First-principles data

- rock salt sodium fluoride: PW91 volume 12.9 Å³ per atom; vs experiment: volume = 12.44 Å³/atom (303 K, diffraction)
- W$_{2}$MoSi$_{6}$, (001)-oriented film, about 10 Å thick ({100} on the underlying tetragonal axes), with Nb for the outermost W: PBE work function 4.71 eV
- LiAgFeNi$_{3}$O$_{8}$ in R3m, no. 160: PBE+U (remark: doubtful: it includes the strain energy of another functional's geometry) energy of mixing from Li2FeNi3O8 and Ag2FeNi3O8 in the R-3m structure -56.22 meV/atom
- Ga2TeSe in R3m, Bi substituting for Te, under -1.2% of biaxial strain in the (0001) plane (on the ordered crystal's own axes), 25% Bi: rev-vdW-DF2 lattice constant a 3.913 Å, lattice constant c 25.16 Å, mean distance from the doped site to its 3 nearest neighbours 2.751 Å, change in volume per atom 1.435 %
- TaWTe$_{4}$ in P-6m2, no. 187, neutral Te vacancy defect (Vac$_{\mathrm{Te}}$) (next to 3 W), 24-atom cell, from the pure elements: rev-vdW-DF2 formation energy 3.19 eV
- Ba$_{2}$OS in P3m1, no. 156, (11-20) slab, 4.6 Å film: HSE06@PBE theoretical smallest direct gap 3.053 eV
- ZnTiTe₄ in P2/m, no. 10, (100)-oriented surface, slab thickness = 5.9 Å: PET-OMAD-S (machine-learned potential) surface energy 0.18 J/m²
- α-germanium nitride, neutral Ge vacancy defect (Vac$_{\mathrm{Ge}}$) (site 1 of 2), 28-atom cell: BLYP theoretical widest gap near the Fermi level 1.035 eV, theoretical gap between filled and empty levels 0.000 eV
- Zr$_{2}$NC in R-3m, no. 166, (11-20) slab, 8.2 Å film: PW91 work function 2.69 eV
- InAl$_{2}$BP$_{4}$ in P3m1, no. 156, neutral Al vacancy defect (Vac$_{\mathrm{Al}}$) (site 2 of 2), 32-atom cell: r2SCAN mean outward shift of the defect site's first shell of neighbours -0.037 Å, largest shift of a host atom 0.229 Å
- Zn$_{3}$SeTe$_{2}$ in Cmc2$_{1}$, no. 36, neutral Te vacancy defect (Vac$_{\mathrm{Te}}$) (site 2 of 2), 24-atom cell: HSE06@PBE theoretical widest gap near the Fermi level 1.849 eV, theoretical gap between filled and empty levels 1.849 eV
- Bi$_{2}$In$_{2}$As$_{3}$Br$_{3}$, free-standing 2D crystal: HSE06@PBE (remark: doubtful) ionization energy 5.74 eV
- Si5C3 in Pm, Bi substituting for Si (site 4 of 5), 1 in 20: WC density of states within about 0.4 eV of the Fermi level 0.179 states/eV per atom
- MgSn$_{3}$O$_{4}$ in I4mm, no. 107: LDA theoretical smallest direct gap 1.831 eV
- L12 PdAu3 in Pm-3m, neutral Au vacancy, 32-atom cell, Au-rich: SevenNet-0 (machine-learned potential) formation energy 0.67 eV
- Sr3SeTe2 in P-6m2, neutral Sr vacancy (next to 6 Te), 24-atom cell, from the pure elements: r2SCAN formation energy 6.10 eV
- B$_{4}$As$_{3}$N in P-43m, no. 215: LDA shear modulus (Hill average) 158.5 GPa, Young's modulus (Hill average) 364.9 GPa, energy of mixing from BAs and BN in the F-43m structure 440.8 meV/atom, Poisson's ratio (Hill average) 0.151, Vickers hardness (empirical estimate) 23.93 GPa, longitudinal speed of sound in a polycrystal 8.545 km/s
- Cu$_{2}$GaBSe$_{4}$ in I-4, no. 82, (100) slab, 13.3 Å film: PBEsol ionization energy 4.96 eV
- ordered WS$_{1.75}$Se$_{0.25}$ in P3m1, no. 156, neutral S vacancy defect (Vac$_{\mathrm{S}}$) (site 1 of 7), 48-atom cell: PBE+D3(BJ) mean outward shift of the defect site's first shell of neighbours -0.044 Å, largest shift of a host atom 0.049 Å
- MoSeTe in R3m, no. 160, free-standing 2D crystal, 4 layers: LDA (remark: doubtful) work function 5.64 eV
- TiNbN$_{2}$ in I4$_{1}$/amd, no. 141, (001) slab, 4.3 Å film: optB88-vdW (remark: doubtful: it includes the strain energy of another functional's geometry) surface energy 1.61 J/m²
- ordered PtSe$_{1.25}$Te$_{0.75}$ in P3m1, no. 156, neutral Pt-on-Te antisite (Pt$_{\mathrm{Te}}$) (site 2 of 3), 36-atom cell, from the pure elements: PBE (remark: doubtful: it includes the strain energy of another functional's geometry) formation energy 0.67 eV
- Li$_{3}$YBi$_{2}$ in P-3m1, no. 164, (10-10) slab, 4.0 Å film: PBE (remark: doubtful) density of states within about 0.2 eV of the Fermi level 0.370 states/eV per atom
- ordered WS$_{0.25}$Se$_{1.75}$ in P3m1, no. 156, neutral W vacancy defect (Vac$_{\mathrm{W}}$) (site 3 of 4), 36-atom cell, from the pure elements: PBE+D3(BJ) formation energy 5.24 eV
- CuAlHfTiO6 in R3: HSE06 (remark: doubtful: it includes the strain energy of another functional's geometry) energy of mixing from CuAlTi2O6 and CuAlHf2O6 in the R3 structure 12.82 meV/atom
- ZrOSe in P2$_{1}$3, no. 198, (001) slab, 5.8 Å film: PBE theoretical smallest direct gap 1.886 eV
- CsOs2O6 in I41/amd, neutral O vacancy, 36-atom cell: PW91 density of states within about 0.4 eV of the Fermi level 0.554 states/eV per atom
- ordered PbZr$_{0.5}$Ti$_{0.5}$O$_{3}$ in I4mm, no. 107, substitutional F impurity at the O site (F$_{\mathrm{O}}$) (site 2 of 3), 16.7% F: WC (remark: doubtful: the moment doesn't fit the electron count, so bands are partly filled on this k-mesh) net spin moment of the cell 0.855 μB, largest spin moment on one atom 0.550 μB
- ZrMoS$_{4}$ in P-6m2, no. 187, neutral Mo-on-Zr antisite (Mo$_{\mathrm{Zr}}$), 24-atom cell: GFN1-xTB (tight binding) (remark: doubtful: it relaxed to a cell whose proportions differ from the given one's by over 8%) density of states within about 0.4 eV of the Fermi level 0.338 states/eV per atom
- willemite-II silicon nitride, neutral Si vacancy defect (Vac$_{\mathrm{Si}}$), 28-atom cell: LDA net spin moment of the cell 4 μB, largest spin moment on one atom 0.643 μB
- WSeS in C2/m, sheet, 4 layers: LDA theoretical band gap 1.05 eV; vs experiment: WSeS (P3m1): optical gap = 1.89 eV (film, 1 layer, 4 K, reflectance contrast and photoluminescence)
- InGaAlAs3 in Imm2, neutral Ga vacancy, 30-atom cell: PBEsol mean outward shift of the defect site's first shell of neighbours -0.289 Å, largest shift of a host atom 0.372 Å